First-principles data

* Mn3Ga (P6_3/mmc, #194): SevenNet-0 (machine-learned potential) volume per atom 12.0 Å³ per atom
* SbInF6 (R-3): GGA-PBEsol (remark: doubtful) hole effective mass (harmonic mean over directions) 1.442 mₑ
* Gd2Ag2In (P4/mbm, #127): r²SCAN volume per atom 24.4 Å³ per atom
* CS2 (carbon disulfide) (P4_2/mnm, #136): HSE06+D3 mass density 1.359 g/cm3, ⟨d_NN⟩ 1.542 Å, lattice parameter along the a axis 5.450 Å, c-axis lattice parameter 6.263 Å, average distance from the S site to the atoms in its nearest-neighbour shell 1.542 Å; vs lab value: CS2 (phase not stated): density 1.5539 g/cm³ (157.5 K)
* Hf4BC3 (Pm-3m, #221): LDA (VWN) average DOS within approximately ±0.2 eV of the Fermi level 0.267 states/eV per atom
* B6NP5 (Pmm2), -3% biaxial strain in the (001) plane: LDA electron effective mass 0.37 mₑ
* Mo4Ru5Al (P4/mmm, #123): GGA-PBEsol average DOS within approximately ±0.2 eV of the Fermi level 0.947 states/eV per atom
* Nb4Mo2Co7 (R3m, #160), (0001) plane strained biaxially by +2.4%: MACE-MPA-0 (machine-learned potential) E(ε) − E(0) 15.35 meV/atom, mean in-plane stress σ_∥ (positive = tensile) 7.311 GPa
* FeCoPd6 (P4/mmm), -0.75% biaxial strain in the (001) plane: HSE06 calculated E_gap 0.00 eV
* LuInAl2O6 (P4/mmm, #123): r²SCAN ΔE_f -2.75 eV/atom
* RbKSrCr2O8 (R3m, #160), (0001) plane strained biaxially by +1.5%: HLE16 (remark: doubtful) electron effective mass 5.22 mₑ
* L12-ordered Fe3Pt: optB88-vdW (remark: doubtful: the cells may differ in a second way, such as a distortion that only some of them made, so their differences needn't come from the stated change) average DOS within approximately ±0.2 eV of the Fermi level 1.208 states/eV per atom
* Cd4SSeTe2 (P-4m2, #115): r²SCAN calculated smallest direct gap 0.967 eV
* Y3MoO6 (R-3): r²SCAN (remark: doubtful: a missing or small moment may come from starting with too little spin, or none) lattice parameter along the a axis 9.841 Å, c-axis lattice parameter 9.418 Å, mass density 5.785 g/cm3, ⟨d_NN⟩ 2.136 Å, shortest center-to-vertex distance in the Mo coordination polyhedron 2.017 Å, distance from molybdenum to the furthest atom in its first coordination sphere 2.158 Å
* Ti5C4N (Immm), +2.25% biaxial strain in the (010) plane, other dimensions held: GFN1-xTB (tight binding) E(ε) − E(0) 18.14 meV/atom, mean in-plane stress σ_∥ (positive = tensile) 12.03 GPa
* CmPt2 (Fd-3m, #227), uniaxial [111] strain of +0.5%: r²SCAN average DOS within approximately ±0.2 eV of the Fermi level 0.392 states/eV per atom, spin polarisation of the electronic states near the Fermi level 21.46 %, maximum atom-resolved spin moment 6.588 Bohr magnetons
* CaNb2O6 (calcium metaniobate) (C2/m, #12): SCAN (remark: doubtful: it includes the strain energy of another functional's geometry) ΔE_f -3.19 eV/atom; vs lab value: CaNb2O6 (Pbcn): formation enthalpy -2664 kJ/mol, or -3.068 eV/atom (powder, 298.15 K)
* rock salt potassium bromide, uniaxial [111] strain of -3%: GW (G0W0@r2SCAN) calculated E_gap 7.31 eV; vs lab value: unstrained KBr (Fm-3m): band gap 7.5 eV
* zinc blende cadmium selenide, +2.4% (110) biaxial strain, out-of-plane dimension fixed: mBEEF electron effective mass 0.10 mₑ; vs lab value: CdSe (F-43m): electron mass 0.119 m_e (film, doped, 10.5 nm, 4.2 K, cyclotron resonance)
* BeIn5O8 (F-43m): r²SCAN average DOS within approximately ±0.4 eV of the Fermi level 0.105 states/eV per atom
* LaHg2Zn (Fm-3m, #225): r²SCAN calculated E_gap 0.00 eV
* Zn3Mn3Se2Te4 (P3m1, #156): GGA-PBEsol total magnetic moment per atom 1.22 μB per atom
* In2AlP2As (Cm, #8): PET-MAD-S 1.6 (machine-learned potential) ΔE_f -0.47 eV/atom
* Mn2Ir3Ge (P6_3/mmc, #194): HSE12s (remark: not the ground state) average DOS within approximately ±0.4 eV of the Fermi level 0.408 states/eV per atom, spin polarisation of the electronic states near the Fermi level 17.23 %, maximum atom-resolved spin moment 4.599 Bohr magnetons
* C6H4BBrO2 (C2/c), -2.25% biaxial strain in the (001) plane: LDA (remark: doubtful) hole effective mass (harmonic mean over directions) 3.015 mₑ
* WC2 (R-3m, #166): r²SCAN average DOS within approximately ±0.2 eV of the Fermi level 0.266 states/eV per atom, avg. Fermi velocity v_F 9.330 10⁵ m/s, modulus of rigidity (Hill average) 130.2 GPa, Young's modulus (Voigt–Reuss–Hill average) 351.3 GPa, elastic constant C11 767.4 GPa, elastic constant C12 158.8 GPa
* HgSe (P3221), +2.4% uniaxial strain along [1-100]: r²SCAN E(ε) − E(0) 0.820 meV/atom, σ_uniaxial (tensile > 0) 0.413 GPa
* Cd5SeTe4 (I-4): GGA-PBEsol bulk modulus K 43 GPa
* WRhNi2 (I4/mmm, #139), (100) plane strained biaxially by -0.5%: MACE-MPA-0 (machine-learned potential) E(ε) − E(0) 0.729 meV/atom, mean in-plane stress σ_∥ (positive = tensile) -1.827 GPa
* Hf3Co2Ni2Si5 (Pmm2, #25): BEEF-vdW calculated E_gap 0.00 eV
* Li2SnTe3 (Cc): r²SCAN volume per atom 32.8 Å³ per atom
* TiWS3Se (R3m): rVV10 wavenumber of the lowest-lying optical phonon at the Brillouin zone centre (negative if imaginary) 27.36 cm-1